Simulation summary

formula & space group & system & functional & remark & result & observed \\
\hline
La$_2$InO$_2$ (lanthanum indium oxide) & I4/mmm & -1.6% biaxial strain in the (001) plane & r2SCAN+SOC & - & volume 24.1 Å³/atom & - \\
AlB2-type NbB2 & P6/mmm & - & PBEsol & - & bulk modulus 302 GPa & - \\
C$_9$H$_5$N & P$\bar{1}$ & +1.5% biaxial strain in the (010) plane & r2SCAN+D3(BJ) & doubtful: the cell may not be fully relaxed & mean electron mass 2.36 m_e & - \\
HfMoZr2Si4 & Pmmm & - & r2SCAN & - & density 6.983 g/cm³; mean distance to the nearest neighbour 2.657 Å; lattice constant a 3.748 Å; lattice constant b 4.741 Å; lattice constant c 7.619 Å; mean distance from the Zr site to its 14 nearest neighbours 3.031 Å & - \\
LaCu$_2$BiO$_2$Se$_2$ & P4mm & - & PBEsol+U & doubtful: the gap is so narrow that the bands may be inverted & mean electron mass 0.17 m_e & - \\
RbCaVI$_2$Cl$_4$ & C2 & spins alternating (001) planes & PBEsol & - & volume 33.2 Å³/atom & - \\
rutile WO$_2$ & P4$_2$/mnm & at 1.5 GPa & OFR2 & - & density of states within about 0.2 eV of the Fermi level 0.294 states/eV per atom & - \\
NaCdBr$_3$ (sodium cadmium bromide) & R$\bar{3}$ & - & MACE-MPA-0 (machine-learned potential) & - & energy of formation -1.29 eV/atom & - \\
LaAgAsF & P4/nmm & - & PET-MAD-S 1.6 (machine-learned potential) & - & energy of formation -2.10 eV/atom & - \\
antiferroelectric PbZrO$_3$ & - & +3% biaxial strain in the (001) plane & PET-OMat-S (machine-learned potential) & - & volume 15.3 Å³/atom & unstrained PbZrO3 (Pbam): volume 14.27 Å³/atom (100 K, diffraction) \\
Co-Pt-Ni compound Co$_2$Pt$_2$Ni$_3$ & C2/m & +0.8% uniaxial strain along [010] & r2SCAN & - & density of states within about 0.2 eV of the Fermi level 0.808 states/eV per atom; spin polarisation near the Fermi level -65.30 %; largest spin moment on one atom 2.090 μB; energy relative to the unstrained cell 0.307 meV/atom; uniaxial stress, positive in tension 1.099 GPa & - \\
Fe2Ru9Cu & P4/mmm & - & PBEsol & - & volume 12.7 Å³/atom & - \\